1. As1 Ba2 O1 P1 Zn2 in Cm: PBEsol cell volume per atom 21.4 Å3/atom
2. Ni1 Si1 V1 in Pnma: r²SCAN cell volume per atom 12.0 Å3/atom
3. In1 Pd6 in R3̄: PBEsol cell volume per atom 15.3 Å3/atom
4. double perovskite Sr₂AlTaO₆ in Fm3̄m, +1.5% biaxial strain parallel to (110): PBEsol cell volume per atom 12.0 Å3/atom
5. As1 Cd1 Eu2 Sb1 in Cmc2₁: PBEsol cell volume per atom 27.8 Å3/atom
6. Cu4 In4 S1 Se7 in Imm2, under uniaxial strain of -2.4% in the [010] direction: r²SCAN cell volume per atom 23.9 Å3/atom
7. δ′-Ti2N in I41/amd, +1.2% uniaxial strain along [001]: r²SCAN cell volume per atom 12.7 Å3/atom; vs experiment: unstrained Ti2N (I41/amd): volume 12.58 Å³/atom (diffraction)
8. Co1 Si1 Ti1 in Pnma, -1.6% biaxial strain parallel to (001): PBEsol cell volume per atom 12.4 Å3/atom
9. orthorhombic OsB₂: PET-OMat-S (machine-learned potential) cell volume per atom 9.3 Å3/atom; vs experiment: volume 9.14 Å³/atom (diffraction)
10. Au1 Ir2 Zr1 in P4/mmm, under uniaxial strain of -2% in the [001] direction: r²SCAN cell volume per atom 16.1 Å3/atom
11. Cs2GeCl5Br in I4mm: PBEsol cell volume per atom 30.0 Å3/atom
12. hexagonal GaTe in P63/mmc, at 2 GPa: rev-vdW-DF2 cell volume per atom 28.8 Å3/atom; vs experiment: GaTe (C2/m) at ambient pressure: volume 29.94 Å³/atom (diffraction)
13. As6 Ga6 In1 Sb1 in R3m, under 6 GPa: r²SCAN cell volume per atom 22.6 Å3/atom
14. Co1 Mn2 Pt1 in I4̄m2: r²SCAN cell volume per atom 14.1 Å3/atom
15. Fe3Pd4Si in I4/mmm: PBEsol (remark: not the ground state) cell volume per atom 13.2 Å3/atom
16. Au5 Zn3 in P4/mmm: HSE06 cell volume per atom 16.3 Å3/atom